DFT results

Compound  Space group  Case  measured  Method  Remark  Result
Sc3Pd2Cu  P4/mmm  -  -  HSE  -  density of states within about 0.2 eV of the Fermi level 0.564 states/eV per atom; shear modulus (Hill average) 49.69 GPa; Young's modulus (Hill average) 129.0 GPa; elastic constant C11 183.5 GPa; elastic constant C12 65.16 GPa; elastic constant C13 70.95 GPa
HfS$_2$  R-3m, no. 166  at 1.5 GPa  HfS2 (P-3m1): band gap 2.06 eV (an indirect gap, at 20 K, by optical transmittance and thermoreflectance, on a single crystal)  evGW0@PBEsol  -  calculated band gap 1.75 eV
K$_2$ScTlI$_6$  R3, no. 146  -  -  r²SCAN  -  electron effective mass 1.30 m_e
CsRbTeF6  P3  -  -  GGA-PBEsol  -  lowest optical phonon at the zone centre (negative if imaginary) 39.44 cm⁻¹
Mg$_2$RuIn$_2$Ga  C2/m, no. 12  -  -  HSE  doubtful: the cell and its end members may not have kept one structure  energy of mixing from Mg2RuGa3 and Mg2RuIn3 in the R-3m structure 20.45 meV/atom
pyrochlore Lu$_2$V$_2$O$_7$  -  at 12 GPa  Lu2V2O7 (Fd-3m) at ambient pressure: ordered moment 0.95 μB (powder, for V, 5 K, SQUID saturation moment per V)  revTPSS  -  density of states within about 0.4 eV of the Fermi level 0.302 states/eV per atom; spin polarisation near the Fermi level 99.01 %; largest spin moment on one atom 0.971 μB
Ta$_2$TiNb$_3$  R-3m, no. 166  -  -  GGA-PBEsol  -  bulk modulus 182 GPa
alpha-Bi2SeO5  Aem2  -  -  rVV10  -  lowest optical phonon at the zone centre (negative if imaginary) 11.04 cm⁻¹
Pb$_2$MgS$_3$  P-3m1, no. 164  -  -  r²SCAN  -  volume 23.6 Å³/atom
NaLi$_2$As  R3m, no. 160  -  -  HSE  -  calculated band gap 0.95 eV
ordered In$_{0.2}$Al$_{0.8}$Sb  I-4m2, no. 119  -0.8% biaxial strain in the (001) plane  -  r²SCAN  -  energy relative to the unstrained cell 1.024 meV/atom; mean in-plane stress, positive in tension -0.679 GPa
Be$_2$AsN$_3$  Cmc2$_1$, no. 36  -  -  LDA  -  volume 8.4 Å³/atom
MgZn$_2$O$_3$  P3m1, no. 156  +3% biaxial strain in the (0001) plane, other dimensions held  -  GGA-PBEsol  -  energy relative to the unstrained cell 19.70 meV/atom; mean in-plane stress, positive in tension 8.606 GPa
SiGe  P-3m1  -1.5% biaxial strain in the (0001) plane  -  HSE  -  volume 20.8 Å³/atom
Sc$_3$Pt$_2$Al  Immm, no. 71  -3% biaxial strain in the (001) plane  -  LDA  -  calculated band gap 0.00 eV
TaPd$_2$  Immm, no. 71  +3.6% biaxial strain in the (001) plane  -  PET-OMat-S (machine-learned potential)  -  lowest optical phonon at the zone centre (negative if imaginary) 96.01 cm⁻¹
Y$_3$Au$_3$Ag$_3$Al$_2$Ga  Imm2, no. 44  +3.6% uniaxial strain along [001]  -  HSE  -  volume 19.8 Å³/atom
WNbS$_3$Te  P3m1, no. 156  -  -  r²SCAN  -  density of states within about 0.2 eV of the Fermi level 0.493 states/eV per atom
Mo$_4$Si$_2$CN  P-3m1, no. 164  -  -  GGA-PBEsol  -  volume 12.4 Å³/atom
LaZrNi$_2$Ge$_2$  P-3m1, no. 164  -  -  HSE  -  volume 18.3 Å³/atom
WNb$_5$  Cmmm, no. 65  -  -  r²SCAN  -  volume 17.6 Å³/atom
Hf$_2$RhNi  P4/mmm, no. 123  -  -  MS-PBEl  doubtful  mean Fermi velocity 4.120 10⁵ m/s
Nb$_2$BSb  P6$_3$/mmc, no. 194  -  -  HSE  -  formation energy -0.60 eV/atom
Co$_3$CuAl$_4$  P4/mmm, no. 123  -  -  HSE  -  bulk modulus 176 GPa
Hg$_7$STe$_6$  R-3m, no. 166  -  -  SevenNet-0 (machine-learned potential)  -  volume 28.1 Å³/atom
ZrNbCN  P4/mmm, no. 123  -  -  HSE  -  calculated band gap 0.00 eV
V2MoRu  Fm-3m  on the lattice of Nb2MoRu  -  GGA-PBEsol  -  density of states within about 0.2 eV of the Fermi level 0.673 states/eV per atom
Cs$_2$AuCl  R-3m, no. 166  -  -  SevenNet-0 (machine-learned potential)  without LO-TO splitting  highest zone-center phonon 74 cm-1
Sr$_2$SnSe$_3$  P-3m1, no. 164  -  -  vdW-DF3-opt1  -  electron effective mass 0.24 m_e
AuCuIn$_2$Te$_4$  I-42m, no. 121  -  -  optB88-vdW  -  lowest optical phonon at the zone centre (negative if imaginary) 19.60 cm⁻¹
ScAl$_2$N$_3$  Imm2, no. 44  -  -  r²SCAN  -  formation energy -1.66 eV/atom
Hf2TiSnSe8  C2/m  -  -  rVV10  -  formation energy -0.95 eV/atom